Calculated properties

Measurements on GaAl2N3 (alloy, P63mc) find a band gap of 4.87 eV (film, optical transmittance and reflectance). At the HSE06 level, GaAl2N3 in P63mc shows a calculated least direct gap of 4.59 eV, a calculated band gap with spin-orbit coupling of 4.58 eV, a density of 4.28 g/cm³ and an energy above competing phases of 7 meV/atom.
At the r2SCAN level, the (110) surface of CdZnGe2P4 in I-4 shows a surface energy of 0.8 J/m2.